DFT results

Within r²SCAN+U+rVV10, CsCrCl<sub>3</sub> in #15 is found to have a volume per atom of 27 A^3/atom. In the lab, CsCrCl3 (P63mc) shows a volume of 28.38 Å³/atom (diffraction).
Y<sub>3</sub>Au<sub>4</sub>Zn<sub>2</sub> in #38 was studied in r2SCAN meta-GGA, where its worst-axis ρ<sub>0λ</sub> equals 19.6 ×10⁻¹⁶ Ω m².
AgGaP2Se6 in Pbca was studied in r²SCAN+rVV10, where its in-plane electron effective mass equals 1.3 m₀, its electron effective mass m<sub>n</sub>* (density of states) equals 1.7 m₀, its effective density of states for electrons at T = 300 K equals 5.7e+19 cm^-3, its spacing of the two lowest CBs equals 0.00 eV, its hole eff. mass equals 2.4 m₀ and its effective hole mass in the layer plane equals 1.6 m₀.
KSr<sub>2</sub>OsO<sub>5</sub> in #71 was studied in HSE06 hybrid DFT, where its computed minimum vertical gap between the valence and conduction bands equals 2.64 eV.
Within r2SCAN meta-GGA, Mo<sub>5</sub>N<sub>6</sub> in #193 is found to have an unscreened Drude plasma energy of 1.60 eV, a smallest principal value of unscreened ħω_p of 1.51 eV, a lowest-energy plasmon of 13.82 eV, an opaque-surface solar absorptance α<sub>sol</sub> of 52 %, a daylight transmittance of a 10 nm film of 27 % and a hyperbolic bandwidth of 0.00 eV.
The Mössbauer hyperfine parameters of 99Ru in HfTi<sub>2</sub>Ru in #123 was studied in r2SCAN meta-GGA, where its Ru isomer shift relative to Ru metal equals 0.04 mm/s, its quadrupole coupling eQV_zz at the Ru site equals 0.02 mm/s, its V<sub>zz</sub>(Ru) equals 0.20 ×10²¹ V/m² and its EFG asymmetry parameter η at the Ru site equals 0.00.
SrLa<sub>8</sub>Ir<sub>4</sub> in #12 was studied in r2SCAN meta-GGA, where its mean Bader atomic volume of strontium equals 46.6 Å3, its mean Bader atomic volume of lanthanum equals 33.6 Å3 and its mean Bader atomic volume of iridium equals 37.8 Å3.
SrYAgSn in #216 was studied in r2SCAN meta-GGA, where its Sr 4d contribution to N(E<sub>F</sub>) in states per eV per Sr atom equals 0.49, its Y 4d contribution to N(E<sub>F</sub>) in states per eV per Y atom equals 0.76, its Ag 4d contribution to N(E<sub>F</sub>) in states per eV per Ag atom equals 0.020, its Sn 5s contribution to N(E<sub>F</sub>) in states per eV per Sn atom equals 0.014 and its Sn 5p contribution to N(E<sub>F</sub>) in states per eV per Sn atom equals 0.089.
Zr<sub>2</sub>TiNbO in #123 was studied in r2SCAN meta-GGA, where its site-projected magnetic moment of Ti equals 0.24 μB and its site-projected magnetic moment of Nb equals -0.12 μB.
Li4PbCoO6 in C2 was studied in r²SCAN+U, where its volume per atom equals 10 A^3/atom.
KPbBiBr<sub>6</sub> in #163 was studied in r²SCAN+rVV10, where its electron effective mass in the ab plane equals 0.55 m₀ and its effective electron mass in the c direction equals 1.6 m₀.
Within r²SCAN shifted to the HSE06 gap, NaH3As2O7 in C2/m is found to have a direct absorption onset at α = 1 μm⁻¹ of 5.81 eV, a computed absorption threshold measured from the band-gap energy of 0.29 eV, a direct absorption onset at α = 10 μm⁻¹ of 6.66 eV, a coefficient of direct absorption for 589 nm light of 0.00 per μm and a theoretical maximum power conversion efficiency of a 0.5 μm thick solar cell from direct absorption of 0.0 %.
Within r²SCAN shifted to the HSE06 gap + SOC, BiTiO3Cl in C2/m is found to have a direct absorption onset at α = 1 μm⁻¹ of 3.83 eV, a computed absorption threshold measured from the band-gap energy of 0.20 eV, a direct absorption onset at α = 10 μm⁻¹ of 3.98 eV, a coefficient of direct absorption for 589 nm light of 0.00 per μm and a theoretical maximum power conversion efficiency of a 0.5 μm thick solar cell from direct absorption of 0.2 %.
Ca<sub>2</sub>FeCoB<sub>2</sub> in #115 was studied in r²SCAN+rVV10, where its largest on-site spin moment (sphere-integrated) equals 0.99 μB.
Within HSE06 hybrid DFT, Ba<sub>2</sub>MgMo<sub>4</sub>O<sub>10</sub>(SeO<sub>3</sub>)<sub>4</sub> in #1 is found to have a maximum magnitude of the atomic-sphere moment μ(Mo) of 0.41 μB.
Li2GdIO6 in R-3 was studied in r2SCAN meta-GGA, where its mean Bader atomic volume of lithium equals 3.0 Å3, its mean Bader atomic volume of gadolinium equals 15.1 Å3, its mean Bader atomic volume of iodine equals 8.2 Å3 and its mean Bader atomic volume of oxygen equals 14.8 Å3.